Calculated properties

Task: estimate the DFT-PBE result for tantalum pentoxide (Pmmn) (-1.5% strain applied along the [010] axis).
Answer: hole mass (harmonic mean over directions) 2.367 m_e, energy relative to the unstrained cell 2.333 meV/atom and uniaxial stress, positive in tension -3.499 GPa

Q: What does LAK give for tungstenite (tungsten disulfide) (P6_3/mmc) (-2.25% strain applied along the [11-20] axis)?
A: The hole mass (harmonic mean over directions) is 0.670 m_e.
Experimentally, WS2 (single layer, P63/mmc) has a hole mass of 0.39 m_e (monolayer, film, 300 K, parabolic fit of ARPES bands).

Q: What does DFT-PBEsol give for RbLiF2 (C2/c) (+1% uniaxial strain along [100]) (remark: doubtful)?
A: The hole mass (harmonic mean over directions) is 6.282 m_e.

Q: What does DFT (r2SCAN) give for BaSnHf2O6 (P4/mmm) (remark: doubtful)?
A: The hole mass (harmonic mean over directions) is 0.874 m_e.

Task: estimate the DFT-PBEsol result for In3Al3P2As4 (Cm) (+1.6% biaxial strain in (010), no Poisson relaxation).
Answer: hole mass (harmonic mean over directions) 0.132 m_e, energy relative to the unstrained cell 6.028 meV/atom and mean in-plane stress, positive in tension 2.408 GPa

Task: estimate the DFT-PBEsol result for zinc-blende SiGe (F-43m) (+2% uniaxial strain along [111], other dimensions held).
Answer: hole mass (harmonic mean over directions) 0.137 m_e, energy relative to the unstrained cell 4.486 meV/atom and uniaxial stress, positive in tension 3.324 GPa

Task: estimate the DFT-PBE result for Ge2O3 (P2_1/c).
Answer: hole mass (harmonic mean over directions) 1.969 m_e

Task: estimate the DFT-PBEsol result for zinc-blende hafnium carbide (F-43m) (+3% [001] uniaxial strain, lateral dimensions fixed) (remark: doubtful: the gap is so narrow that the bands may be inverted).
Answer: hole mass (harmonic mean over directions) 0.758 m_e

Q: What does DFT (r2SCAN) give for LaLuSc2O6 (P-3m1) (+1% biaxial strain in (0001), no Poisson relaxation)?
A: The hole mass (harmonic mean over directions) is 1.997 m_e, the energy relative to the unstrained cell is 2.785 meV/atom and the mean in-plane stress, positive in tension is 3.540 GPa.

Task: estimate the optB88-vdW result for Ga3AlO6 (Cm) (under an applied pressure of 4 GPa).
Answer: hole mass (harmonic mean over directions) 3.970 m_e

Task: estimate the r2SCAN+rVV10 result for BaHfTi2O7 (Imma) (under an applied pressure of 4 GPa) (remark: doubtful: the result may have an error that comes from the set-up or the analysis).
Answer: hole mass (harmonic mean over directions) 0.708 m_e

Q: What does RPBE give for LaBiSc2O6 (R32)?
A: The hole mass (harmonic mean over directions) is 3.759 m_e.

Task: estimate the DFT-PBE result for HfZrGe2O8 (C2/m) (+0.5% strain applied along the [010] axis).
Answer: hole mass (harmonic mean over directions) 1.731 m_e, energy relative to the unstrained cell 0.251 meV/atom and uniaxial stress, positive in tension 1.582 GPa

Task: estimate the DFT (LDA) result for InGaAl4As6 (C222) (-1.2% (001) biaxial strain).
Answer: hole mass (harmonic mean over directions) 0.173 m_e

Task: estimate the DFT (LDA) result for SnSiO4 (I-4m2).
Answer: hole mass (harmonic mean over directions) 2.646 m_e

Task: estimate the DFT (r2SCAN) result for wurtzite cadmium telluride (P6_3mc).
Answer: hole mass (harmonic mean over directions) 0.245 m_e, shear modulus (Hill average) 14.06 GPa, Young's modulus (Hill average) 37.82 GPa, elastic constant C11 60.25 GPa and elastic constant C12 33.35 GPa
In experiments on CdTe (F-43m), the hole mass is 0.72 mₑ (of the heavy hole) and the shear modulus is 14 GPa (polycrystal, 298 K). In experiments on CdTe (cubic, F-43m), the Young's modulus is 36.52 GPa.

Task: estimate the DFT-PBEsol result for Mg2Zn3O5 (I-4m2) (-0.75% strain applied along the [001] axis) (remark: doubtful: the differences between the cells may be largely numerical noise or rounding).
Answer: hole mass (harmonic mean over directions) 0.913 m_e

Task: estimate the DFT (r2SCAN) result for GeSiO4 (P21) (at 4 GPa) (remark: doubtful).
Answer: hole mass (harmonic mean over directions) 3.107 m_e

Q: What does LAK give for CaPbHfTiO6 (Pm) (under an applied pressure of 6 GPa) (remark: doubtful: the cells may differ in a second way, such as a distortion that only some of them made, so their differences needn't come from the stated change)?
A: The hole mass (harmonic mean over directions) is 0.960 m_e.

Task: estimate the DFT-PBEsol result for zinc metasilicate (R32) (+4.5% strain applied along the [11-20] axis).
Answer: hole mass (harmonic mean over directions) 1.226 m_e, energy relative to the unstrained cell 10.63 meV/atom and uniaxial stress, positive in tension 8.682 GPa

Q: What does GLLB-SC give for Al2PAs (P3m1)?
A: The hole mass (harmonic mean over directions) is 0.410 m_e.

Q: What does optB86b-vdW give for Ag2TaNbO6 (R3) (+1.5% biaxial strain in the (0001) plane)?
A: The hole mass (harmonic mean over directions) is 2.182 m_e.

Task: estimate the DFT (r2SCAN) result for PbSnO3 (P4mm) (remark: doubtful).
Answer: hole mass (harmonic mean over directions) 1.681 m_e

Task: estimate the DFT (LDA) result for MgCdSn2O6 (R3).
Answer: hole mass (harmonic mean over directions) 2.083 m_e